NaAgAl2S4 [C2/m, #12], under an applied pressure of 1 GPa | DFT-PBE | cell volume per atom: 17.9 Å³ per atom
Li3Ga2 [R-3m] | MACE-MPA-0 (machine-learned potential) | cell volume per atom: 15.1 Å³ per atom [expt.: volume 15.30 Å³/atom (diffraction)]